MACE-MPA-0+D3(BJ) (machine-learned potential) run on InY2AlN4 in I-4, tetragonal finished: single-crystal elastic constant C44 = 63.04 GPa, ν_VRH = 0.377, longitudinal wave speed cL in a polycrystal = 5.778 km/s, polycrystalline transverse sound velocity = 2.564 km/s, ΘD (elastic) = 347.1 K
PET-MAD-S 1.6 (machine-learned potential) run on HfVAl2 in I4/mmm finished: single-crystal elastic constant C44 = 99.30 GPa, ν_VRH = 0.346
SevenNet-0 (machine-learned potential) run on TiV2Sb in P42/mmc finished: single-crystal elastic constant C44 = 39.59 GPa, ν_VRH = 0.350, longitudinal wave speed cL in a polycrystal = 5.534 km/s, polycrystalline transverse sound velocity = 2.656 km/s, ΘD (elastic) = 355.8 K
PET-MAD-S 1.6 (machine-learned potential) run on NbTi5C3N3 in P4mm, tetragonal finished: single-crystal elastic constant C44 = 144.9 GPa, ν_VRH = 0.230, longitudinal wave speed cL in a polycrystal = 9.323 km/s, polycrystalline transverse sound velocity = 5.523 km/s, ΘD (elastic) = 842.7 K
PET-MAD-S 1.6 (machine-learned potential) run on BaGeSb in P-6m2, hexagonal finished: single-crystal elastic constant C44 = 19.34 GPa, ν_VRH = 0.348, longitudinal wave speed cL in a polycrystal = 3.179 km/s, polycrystalline transverse sound velocity = 1.536 km/s, ΘD (elastic) = 160.6 K
GGA-PBEsol run on Te in P3121 finished: single-crystal elastic constant C44 = 45.58 GPa, ν_VRH = 0.236, longitudinal wave speed cL in a polycrystal = 3.203 km/s, polycrystalline transverse sound velocity = 1.883 km/s, ΘD (elastic) = 195.7 K; vs measured: C44 31.2 GPa (trigonal, single crystal, constant electric field), Poisson's ratio 0.33 (hexagonal), longitudinal speed of sound 2610 m/s (hexagonal, 293 K), transverse speed of sound 1.41 km/s (polycrystal, 98% dense, ultrasonic pulse-echo), Debye temperature 153 K (low-temperature value)
PET-MAD-S 1.6 (machine-learned potential) run on LaAgF4 in P4/mmm, tetragonal finished: single-crystal elastic constant C44 = 15.20 GPa, ν_VRH = 0.349, longitudinal wave speed cL in a polycrystal = 4.291 km/s, polycrystalline transverse sound velocity = 2.068 km/s, ΘD (elastic) = 275.7 K
PET-MAD-S 1.6 (machine-learned potential) run on MgYCuP2 in P3m1 finished: single-crystal elastic constant C44 = 47.86 GPa, ν_VRH = 0.231, longitudinal wave speed cL in a polycrystal = 5.813 km/s, polycrystalline transverse sound velocity = 3.437 km/s, ΘD (elastic) = 424.3 K
SevenNet-l3i5 (machine-learned potential) run on Ti3Ir2In3 in P-62m, hexagonal finished: single-crystal elastic constant C44 = 29.09 GPa, ν_VRH = 0.393, longitudinal wave speed cL in a polycrystal = 3.830 km/s, polycrystalline transverse sound velocity = 1.609 km/s, ΘD (elastic) = 206.8 K
PET-OMAD-S (machine-learned potential) run on RbInS2 in I-4m2, tetragonal finished: single-crystal elastic constant C44 = 16.41 GPa, ν_VRH = 0.284, longitudinal wave speed cL in a polycrystal = 3.708 km/s, polycrystalline transverse sound velocity = 2.037 km/s, ΘD (elastic) = 225.8 K
MACE-MPA-0 (machine-learned potential) run on PtCu2Al in I-4m2 finished: single-crystal elastic constant C44 = 79.03 GPa, ν_VRH = 0.352, longitudinal wave speed cL in a polycrystal = 4.574 km/s, polycrystalline transverse sound velocity = 2.185 km/s, ΘD (elastic) = 308.7 K
Stillinger-Weber (force field) run on Cd3ZnSTe3 in R3m, rhombohedral finished: single-crystal elastic constant C44 = 20.61 GPa, ν_VRH = 0.296, longitudinal wave speed cL in a polycrystal = 3.752 km/s, polycrystalline transverse sound velocity = 2.020 km/s, ΘD (elastic) = 215.8 K